{"formula": "AcPdI", "sg": "R-3m", "xc": "r2SCAN+rVV10", "calculated minimum direct band gap [eV]": 0.57, "calculated band gap with SOC [eV]": 0.45}
{"formula": "SrV4S7", "sg": "No. 14", "xc": "r2SCAN", "density of states at the Fermi level [per eV per atom]": 0.26}
{"formula": "Sc5Sb4Te", "sg": "No. 71", "xc": "r2SCAN+rVV10", "stiffness matrix element C11 [GPa]": 127, "stiffness matrix element C12 [GPa]": 23.7, "stiffness matrix element C13 [GPa]": 64.7, "stiffness matrix element C22 [GPa]": 172, "stiffness matrix element C23 [GPa]": 23.7, "stiffness matrix element C33 [GPa]": 126}
{"formula": "LaNiIrO6", "sg": "No. 149", "xc": "r2SCAN+U", "valence-band separation Ev1 − Ev2 within the VBM spin channel [eV]": 0.01}
{"formula": "Ba2MgBr6", "sg": "P21/c", "xc": "r2SCAN+rVV10", "principal component of the electric field gradient at the barium site [×10²¹ V/m²]": -3.40, "Ba quadrupolar asymmetry parameter ηQ": 0.94, "Ba quadrupolar coupling magnitude [MHz]": 19.4, "highest pure quadrupole resonance frequency of barium [MHz]": 11.0, "principal component of the electric field gradient at the magnesium site [×10²¹ V/m²]": 0.66, "Mg quadrupolar asymmetry parameter ηQ": 0.91}
{"formula": "Mn3Pt", "sg": "No. 139", "xc": "r2SCAN", "volume [Å³/atom]": 14.6, "measured": "Mn3Pt (Pm-3m): volume 14.08 Å³/atom (diffraction)"}
{"formula": "C11H20Cl3GaN2", "sg": "No. 2", "xc": "r2SCAN + spin-orbit coupling", "spin-splitting energy ΔE (VB) [meV]": 0.00, "linear spin-splitting coefficient for holes [eV Å]": 0.00, "conduction band spin-splitting energy [meV]": 0.00, "spin-splitting coefficient α for conduction electrons [eV Å]": 0.00}
{"formula": "Cs2TaCl6", "sg": "Fm-3m", "xc": "r2SCAN+rVV10", "shear elastic modulus [GPa]": 4.8, "elastic modulus [GPa]": 13.2, "ν": 0.36, "density [g/cm3]": 4.11, "K [GPa]": 16.0, "universal anisotropy index A^U": 7.9}
{"formula": "Rb3Ca2Br6F", "sg": "No. 139", "xc": "r2SCAN+rVV10", "basal-plane hole effective mass [m0]": 6.1, "m*h,∥c [m0]": 4.3}
{"formula": "Sc2HfVO6", "sg": "R3", "xc": "r2SCAN+U shifted to the HSE06 gap", "threshold energy for direct absorption of 1 per micrometer [eV]": 3.05, "calculated excess of the optical onset over the energy gap [eV]": 0.12, "threshold energy for direct absorption of 10 per micrometer [eV]": 3.13, "direct optical absorption coefficient α at λ = 589 nm [per μm]": 0.00, "η_max of an ideal 0.5 μm thick solar cell (direct transitions only) [%]": 3.8}
{"formula": "Sc5Sb2Te2", "sg": "No. 64", "xc": "r2SCAN", "unscreened plasma frequency [eV]": 1.78, "Fermi velocity vF (rms) [×10⁵ m/s]": 1.85, "resistivity–mean free path product (ρλ) [×10⁻¹⁶ Ω m²]": 31.1, "smallest intraband plasma frequency [eV]": 1.69, "highest plasma frequency ωp in any direction [eV]": 1.83, "ρ0λ along the best axis [×10⁻¹⁶ Ω m²]": 29.9}
{"formula": "Mg3SnTe4", "sg": "No. 13", "xc": "r2SCAN+rVV10", "occupied Te 5p band center relative to the valence band maximum [eV]": -2.75}